DFT results

crystal; space group; case; method; remark; ionization potential [eV]; measured
In2GaAlP4(11-20); #156; 10.1-Å-thick slab; DFT (PBEsol); -; 5.37; -
In2NP(11-20); #156; 5.8-Å-thick slab; hybrid DFT (HSE06); -; 5.69; -
GaAl2As3(100); #44; 10.2-Å-thick slab; DFT-LDA; -; 5.28; -
HfO2; -; thin film exposing the (101) face, about 9 Å thick, with sulfur in place of the outermost oxygen; DFT (PBE); -; 7.30; -
ordered SnS0.5Se0.5; #26; two-dimensional crystal, 2-layer slab; PBE0@PBE; doubtful; 5.09; -
Pt3SSe5; -; two-dimensional crystal; DFT (r2SCAN); doubtful; 5.93; -
diamond (C); -; (111) facet, slab thickness 22.7 Å, H-passivated; DFT (PBE); -; 3.41; -
ordered Sn0.5Ge0.5O2(100); #119; 5.8-Å-thick slab; DFT (r2SCAN); -; 6.60; -
InAlSb2; I-42d; (110) surface, 9.0 Å film; PW91; -; 4.78; -
AgGaSeTe; P3m1; (11-20) surface, 7.7 Å film; DFT (PBEsol); doubtful: the cells may differ in a second way, such as a distortion that only some of them made, so their differences needn't come from the stated change; 5.38; -
BSbO4; I41/amd; (110) surface, 6.7 Å film; DFT (PBEsol); -; 8.06; -
CdZnF4; Cmmm; (010) surface, 14.0 Å film; DFT (r2SCAN); -; 8.39; -
alpha-quartz GeO2; P3221; (0001) surface, 5.7 Å film; DFT (PBE); -; 8.25; -
Cd3SSe2(100); #44; 4.3-Å-thick slab; DFT (PBEsol); -; 5.85; -
SnPt2Se6; #12; two-dimensional crystal, 1 ML; rev-vdW-DF2; -; 5.53; -
GaAlNAs(11-20); #160; 5.4-Å-thick slab; r²SCAN+rVV10; -; 5.27; -
B1 SrTe(110); -; 11.7-Å-thick slab; HSEsol; -; 4.56; -
PbSnO2; #74; two-dimensional crystal, 2-layer slab; DFT-LDA; -; 4.55; -
PtSSe; #11; two-dimensional crystal, 2-layer slab; rev-vdW-DF2; -; 5.22; -
α-GeSe; Pnma; sheet, 2 layers; DFT (PBEsol); -; 4.57; GeSe (orthorhombic (GeS-type, Pnma)): ionisation energy = 5.47 eV (photoemission)
2H-WSSe; -; two-dimensional crystal, 2-layer slab; MS2; doubtful; 4.45; -
ScInO3(0001); #148; 4.7-Å-thick slab; hybrid DFT (HSE06); -; 6.12; -
ordered Cd0.5Zn0.5Se(11-20); #156; 6.2-Å-thick slab; PBEsol+D3(BJ); -; 5.87; -
α-SnO; P4/nmm; sheet, 1 layer; DFT-LDA; -; 5.66; SnO (P4/nmm): ionisation energy = 4.65 eV (film, p-type, measured in air, photoelectron spectroscopy in air)